Calculated properties

lutetium ruthenium hydride LuRuH (P4/mmm)
functional: r²SCAN+rVV10
mean atomic volume: 13 Å³ per atom

scandium oxide Sc₁₆O₂₁ (P-1)
functional: DFT (r2SCAN)
mean atomic volume: 13 Å³ per atom

potassium copper selenide KCu₄Se₃ (P4/mmm)
functional: DFT (r2SCAN)
λ⟨ω²⟩ (r2SCAN): 35 meV²
r2SCAN logarithmically averaged phonon energy ħω_log: 6.9 meV

filled beta-cristobalite-type CsTaN2 (Fd-3m)
functional: r²SCAN, of the electrons alone, at long wavelengths
refraction index: 2.390
birefringence: 0.000

RbCu3Cl4 (R32)
functional: r²SCAN+rVV10
theoretical density: 3.88 g/cm3
E_coh per atom: 3.32 eV per atom

tetragonal YOCl (P4/nmm)
functional: DFT (r2SCAN)
theoretical density: 4.59 g/cm3
ΔE vs. competing phases: 17 meV atom⁻¹
E_coh per atom: 6.18 eV per atom

Ba-Sr-Pt compound BaSrPt (Pnma)
functional: r²SCAN, for the best-conducting or the mean polarisation
energy ħω_pl of the lowest plasma resonance (highest-conductivity or mean polarisation): 2.52 eV

Ge1 Hg1 Li2 Se4 (I-42m)
functional: hybrid DFT (HSE06)
calculated direct gap E_g^dir: 1.91 eV
theoretical density: 5.08 g/cm3
ΔE vs. competing phases: -2 meV atom⁻¹
experiment: Ge1 Hg1 Li2 Se4 (orthorhombic, Pmn21): band gap = 2.27 eV, density = 5.119 g/cm³ (calculated from X-ray cell)

Mg-Pt-Cd compound Mg₂PtCd (Fm-3m)
functional: DFT (r2SCAN)
total solar absorptance of a smooth, flat surface: 23 %
plasmonic FOM (−Re ε/Im ε) at 633 nm: 0.44
reflectance at 633 nm: 67 %
visible light transmission (VLT) at 10 nm film thickness: 20 %
reflectivity difference ΔR between polarisations at λ = 633 nm: 0 points
middle principal plasma frequency normalised by the highest: 1

double perovskite Ba2YBiO6 (Fm-3m)
functional: hybrid DFT (HSE06)
calculated bandgap: 4.0 eV

zirconium niobium silicide ZrNbSi (I4/mmm)
functional: PET-OMAD
temperature derivative of pressure at constant volume and 300 K from a machine-learned interatomic potential: 3.17 MPa/K

thallium copper selenide TlCu₂Se₂ (I4/mmm)
functional: DFT (r2SCAN)
calculated bandgap: 0.0 eV

SnWO4 (Ama2)
functional: DFT (r2SCAN)
mean atomic volume: 14 Å³ per atom
experiment: SnWO4 (Pnna): volume = 13.65 Å³/atom (diffraction)

Y2RhAu (Fm-3m)
functional: a learned potential, on a structure that the potential relaxed and DFT didn't
MLIP-relaxed volume (no DFT relaxation): 21.02 Å³ per atom
E_f (MLIP energy and geometry, not DFT-relaxed): -0.847 eV per atom
MLIP energy above competing phases (MLIP-relaxed structure, no DFT relaxation): 43 meV atom⁻¹

La-Rh-Bi compound LaRhBi (F-43m)
functional: DFT (r2SCAN)
remark: the magnetic order is undecided
net magnetic moment μ: 0.1 μB per atom

lead bismuth oxyiodide (I4mm)
functional: DFT (r2SCAN)
theoretical density: 8.42 g/cm3
ΔE vs. competing phases: 17 meV atom⁻¹
E_coh per atom: 3.62 eV per atom